Formula	Symmetry	Case	Method	Remark	Result	expt.
Nb6RhAu	Pm-3	Hf substituting for Nb, 1 in 24	r2SCAN	-	substitutional energy -0.30 eV	-
hexagonal AuIn	#194	(10-10) facet, 14.9 Å slab	PET-OMat-S (machine-learned potential)	-	surface formation energy 0.46 J/m²	-
orthorhombic Hg3SeTe2	#44	(010) facet, 20.3 Å slab	vdW-DF2	-	workfunction 5.23 eV	-
W3SnS7Se	P3m1	neutral F interstitial, 36-atom cell, from the pure elements	rVV10	-	ΔE_f 0.61 eV	-
Sc2CuGa2	C2/m	(010) surface, 4.1 Å film	PBEsol	-	workfunction 3.98 eV	-
tetragonal V8Ni	#139	(100) facet, 17.4 Å slab	HSE06	doubtful: it includes the strain energy of another functional's geometry	surface formation energy 3.29 J/m²	-
monoclinic Ag3Cu4	#8	(010) facet, 6.9 Å slab	HSE06	doubtful: it includes the strain energy of another functional's geometry	surface formation energy 1.10 J/m²	-
monoclinic Mo2SeTe3	#10	-	HSE06	doubtful: it includes the strain energy of another functional's geometry	formation enthalpy -0.42 eV atom⁻¹	-
tetragonal Cs2TlCl5	#107	(100) facet, 19.3 Å slab	HISS+SOC	-	calculated band gap 4.05 eV	-
tetragonal Ba3ZnN2O	#123	(110) facet, 8.6 Å slab	r2SCAN	-	IP 2.41 eV	-
orthorhombic La2CuGa4Al3	#21	Ni_Al defect (5-fold site), 1 in every 9 substituted	PET-OMat-S (machine-learned potential)	-	substitutional energy -0.83 eV	-
monoclinic BaS6	#15	-	MACE-MPA-0 (machine-learned potential)	-	formation enthalpy -0.52 eV atom⁻¹	-
CdSiP2	I-42d	-	TASK	-	calculated largest energy gap near the Fermi level 2.097 eV; calculated gap between the highest occupied and lowest unoccupied levels 2.097 eV	band gap 2.2 eV (chalcopyrite, 298 K)
orthorhombic PdNi2	#71	(100) facet, 6.5 Å slab	LDA	-	net magnetization 0.58 μB per atom	-
monoclinic CaMoO4 (calcium molybdenum oxide)	#12	-	vdW-DF-cx	-	calculated largest energy gap near the Fermi level 3.934 eV; calculated gap between the highest occupied and lowest unoccupied levels 3.934 eV	CaMoO4 (I41/a): band gap 4.76 eV (single crystal, optical absorption edge)
PbHgZn2Te4	Pmm2	neutral Te vacancy (next to 1 Hg, 1 Pb and 2 Zn), 32-atom cell	HSE06	-	calculated largest energy gap near the Fermi level 1.454 eV; calculated gap between the highest occupied and lowest unoccupied levels 1.454 eV	-